First-principles data

MoMg2N2Cl (P-6m2); PBEsol; average volume per atom: 13.0 A^3/atom
Mo3PtTe8 (Pmm2); rVV10; average volume per atom: 26.9 A^3/atom
InB5N6 (P-6m2); PBE+D3(BJ); average volume per atom: 11.3 A^3/atom
MoWS4 (P-6m2), (0001) plane strained biaxially by +4.5%; HSE06; calculated E_gap: 0.55 eV; vs measured: unstrained MoWS4 (alloy, P63/mmc): band gap 1.4 eV (photoluminescence at ambient conditions)
Fe4HoGe2 (P4_2/mnm); PBE; average volume per atom: 14.1 A^3/atom
MoZrSe2Te2 (Pm); revTPSS (remark: doubtful: it includes the strain energy of another functional's geometry); ΔE_f: -0.65 eV/atom
NbTaAg2O6 (R3); PBEsol (remark: doubtful: it includes the strain energy of another functional's geometry); ΔE_f: -1.93 eV/atom
Ni2CoRuSi8 (P2/m), (001) plane strained biaxially by -1.5%; PET-OMat-S (machine-learned potential); average volume per atom: 13.5 A^3/atom
SiSn (Pmma); GFN1-xTB (tight binding); lowest zone-centre optic mode frequency (negative when imaginary): 20.12 cm-1
Ni3Fe3Sn2 (P-6m2); MACE-MPA-0 (machine-learned potential); ΔE_f: -0.02 eV/atom
NdVO3 (Pm-3m), at 4.5 GPa; PBEsol; net magnetization: 0.71 μ_B/atom
GaAlB4N6 (Pm), (001) plane strained biaxially by -3%; CHGNet 0.3.0 (machine-learned potential); average volume per atom: 7.2 A^3/atom
GaAl3N4 (P-43m); CHGNet 0.3.0 (machine-learned potential) (remark: without LO-TO splitting); maximum zone-center phonon frequency (no LO-TO splitting): 646 cm-1
Ga2SeS (P-6m2); LDA (remark: doubtful: it includes the strain energy of another functional's geometry); ΔE_f: -0.62 eV/atom
SnGeSiN4 (Pm), (001) plane strained biaxially by -2%; PBE; longest Sn–X distance (X = first-shell neighbor): 2.097 angstrom; perpendicular strain ε_⊥ along the (001) normal: 1.631 %
NbBGe2 (R3m), at 5 GPa; PBEsol; density of states within about 0.2 eV of the Fermi energy: 0.320 states/eV per atom; mean Fermi velocity ⟨v_F⟩: 6.675 10⁵ m/s
Si2GeN4 (P2_1/m), uniaxial strain ε = +1% along [010]; GFN1-xTB (tight binding); electron effective mass: 0.98 mₑ
tetragonal scheelite BiVO4 (I41/a), +1.5% uniaxial strain along [110]; PBE; calculated direct band gap: 2.160 eV
TiSnSr2O6 (Pmm2); PBE; crystal density: 5.533 g/cm^3; mean nearest-neighbour distance: 2.104 angstrom; lattice parameter a: 4.027 angstrom; unit-cell edge length b: 8.002 angstrom; lattice constant c: 4.077 angstrom; mean distance between the tin site and the 6 closest atoms: 2.043 angstrom
AuGaO2 (P3m1), on the lattice of AuAlO2; PBE; mean Fermi velocity ⟨v_F⟩: 1.312 10⁵ m/s
Si3GeSn2 (Imm2), (001) plane strained biaxially by +1%; PBE; energy difference ΔE with respect to the unstrained lattice: 1.513 meV per atom; mean in-plane stress (negative in compression): 1.023 GPa
SrFe2As2 (I4/mmm); PBEsol; average volume per atom: 17.3 A^3/atom; vs measured: volume 19.04 Å³/atom (diffraction)
lithium fluoride (Fm-3m); PBEsol; ε_s: 8.7; vs measured: static permittivity 9 (298 K, dc)
Al4Tb (Imma), (001) plane strained biaxially by -2%; PBEsol; average volume per atom: 17.9 A^3/atom